DFT results

WCrGe2Si2 in Amm2 (+2% biaxial strain in the (001) plane) was studied in r2SCAN+SOC, where its energy relative to the unstrained structure equals 14.07 meV atom⁻¹ and its mean in-plane stress σ_∥ (positive = tensile) equals 8.013 GPa.
TiRuAl2 in No. 225 (at 4.5 GPa) was studied in r²SCAN, where its near-Fermi-level density of states (DOS, window half-width ≈ 0.2 eV) equals 0.918 states/eV per atom, its average electron speed at the Fermi level equals 2.655 10⁵ m/s and its spin polarization near E_F equals 75.00 %.
TiTaVN3 in Imm2 was studied in LDA, where its theoretical band gap equals 0.00 eV.
rocksalt strontium oxide was studied in LDA+SOC, where its theoretical smallest direct gap equals 3.182 eV. Experimentally, it has a smallest direct gap of 5.79 eV (NaCl structure, 2 K, at X).
Mg3ZnO4 in P4/mmm was studied in PBE+D3 (remark: doubtful: it includes the strain energy of another functional's geometry), where its energy per atom referenced to the P3m1 structure equals -67.52 meV atom⁻¹.
Within PBE+D3(BJ), ordered W0.5Mo0.5Se2 in No. 187 (remark: without LO-TO splitting) is found to have a top zone-centre optical mode of 350 cm^-1.
MnFe3B4 in Pm (-1% biaxial strain in the (001) plane) was studied in PET-OMat-S (machine-learned potential), where its V/N equals 8.0 A^3/atom.
Sc2InAlN4 in P2/m was studied in MACE-MPA-0 (machine-learned potential), where its modulus of rigidity (Hill average) equals 124.3 GPa, its E_VRH equals 311.1 GPa, its Hill-averaged Poisson ratio equals 0.251, its v_L (polycrystal) equals 8.314 km s⁻¹, its isotropic aggregate V_S equals 4.794 km s⁻¹ and its Θ_D (elastic) equals 711.7 K.
A sheet of BiCl3 (on the lattice of YCl3) was studied in HSEsol, where its theoretical band gap equals 4.38 eV.
KZnErH6 in No. 156 was studied in MACE-MPA-0 (machine-learned potential) (remark: not the ground state), where its minimum optical phonon frequency ω_min at the Γ point (imaginary modes negative) equals -635.6 cm^-1.
Within PBEsol, HfTiN2 in P4/mmm (at 7.5 GPa) is found to have a volume change of -2.426 %.
Within PET-OMat-S (machine-learned potential), Li2VSe2 in Fmm2 is found to have a ΔH_f of -0.79 eV atom⁻¹.
Within PBE, ordered In0.5Ga0.5Sb in No. 156 is found to have a V/N of 33.2 A^3/atom.
Ta9Co2S6 in No. 189 (+1.5% biaxial strain in the (0001) plane) was studied in SevenNet-0 (machine-learned potential), where its energy relative to the unstrained structure equals 2.059 meV atom⁻¹ and its mean in-plane stress σ_∥ (positive = tensile) equals 1.221 GPa.
Within r²SCAN, CoAl2 in No. 164 is found to have a near-Fermi-level density of states (DOS, window half-width ≈ 0.2 eV) of 0.446 states/eV per atom, a spin polarization near E_F of -22.32 % and a maximum atom-resolved spin moment of 0.999 μ_B.
Cs2CuScBr6 in No. 123 was studied in PET-OMAD-S (machine-learned potential) (remark: without LO-TO splitting), where its top zone-centre optical mode equals 254 cm^-1.
Within SevenNet-l3i5 (machine-learned potential), GeHfO4 in Cmmm (-0.8% uniaxial strain along [001]) is found to have a minimum optical phonon frequency ω_min at the Γ point (imaginary modes negative) of 137.8 cm^-1.
Within LDA, IrCo in No. 166 (+1.6% uniaxial strain along [11-20], other dimensions held) (remark: not the ground state) is found to have a near-Fermi-level density of states (DOS, window half-width ≈ 0.2 eV) of 1.512 states/eV per atom, an average electron speed at the Fermi level of 3.744 10⁵ m/s, a spin polarization near E_F of -6.63 %, a maximum atom-resolved spin moment of 1.334 μ_B, an energy relative to the unstrained structure of 5.822 meV atom⁻¹ and a uniaxial stress (tension positive) of 9.464 GPa.
A freestanding sheet of WSSe was studied in HSE06, where its theoretical band gap equals 2.39 eV.
Hg2Zn4Se3Te3 in No. 156 (+6.75% shear strain between [11-20] and [0001]) was studied in LDA, where its energy relative to the unstrained structure equals 5.627 meV atom⁻¹ and its shear stress equals 1.020 GPa.
Within MS2, hexagonal iron(II) selenide in No. 194 is found to have a net magnetization of 1.16 μB per atom.
Na2Zn3GeAs4 in No. 21 was studied in PBEsol, where its mass density equals 4.775 g/cm^3, its average distance from each atom to its closest neighbor equals 2.670 Å, its lattice parameter a equals 5.626 Å, its b-axis lattice constant equals 13.48 Å, its unit-cell parameter c equals 5.636 Å and its mean distance between the sodium site and the 20 closest atoms equals 3.695 Å.
ordered Zr0.5Ti0.5O2 in No. 5 was studied in r²SCAN, where its theoretical band gap equals 4.07 eV. In experiments on Zr0.5Ti0.5O2 (alloy, Pbcn), the band gap is 3.65 eV (diffuse reflectance at room temperature).
Within PBE, ordered KTa0.5Nb0.5O3 in No. 99 (-1.6% biaxial strain in the (001) plane) is found to have a theoretical band gap of 1.65 eV. Experiment gives unstrained KTa0.5Nb0.5O3 (alloy) a band gap of 3.6 eV.
Co2OF2 in No. 139 was studied in r²SCAN, where its net magnetization equals 0.00 μB per atom.
Within PBE0@PBE, ordered Al0.5Ga1.5O3 in No. 8 is found to have a theoretical band gap of 5.22 eV. In experiments on Al0.5Ga1.5O3 (alloy, monoclinic beta, C2/m), the band gap is 5.15 eV (film, XPS energy loss onset).
Within PBE, Nb2O5 (niobium(V) oxide) in No. 65 is found to have a ΔH_f of -2.69 eV atom⁻¹. When Nb2O5 (phase not stated) is measured, the formation enthalpy is -1901 kJ/mol (298 K).
Within r²SCAN, a freestanding sheet of ordered AlTe0.25Se0.5S0.25 (+4% uniaxial strain in its plane, at right angles to a shortest lattice vector) is found to have an energy relative to the unstrained structure of 10.26 meV atom⁻¹ and a 2D uniaxial stress σ (positive in tension) of 2.714 N/m.
ordered SnZr0.5Hf0.5O3 in No. 160 was studied in PBEsol, where its mass density equals 6.987 g/cm^3, its average distance from each atom to its closest neighbor equals 2.060 Å, its lattice parameter a equals 5.861 Å, its unit-cell parameter c equals 14.46 Å and its mean distance between the hafnium site and the 6 closest atoms equals 2.098 Å.
Within HSE06@PBE, 1T-hafnium disulfide (-3.6% biaxial strain in the (0001) plane) is found to have a theoretical smallest direct gap of 2.369 eV.
Within GW (G0W0 from PBE), cubic perovskite lead metastannate (started as Pmmm) is found to have a theoretical band gap of 2.22 eV. Experimentally, PbSnO3 (Fd-3m) has a band gap of 2.8 eV (powder, UV-vis diffuse reflectance).
YTaAg3Ga3 in No. 115 (+0.5% biaxial strain in the (110) plane) was studied in PBEsol (remark: doubtful), where its near-Fermi-level density of states (DOS, window half-width ≈ 0.2 eV) equals 0.529 states/eV per atom.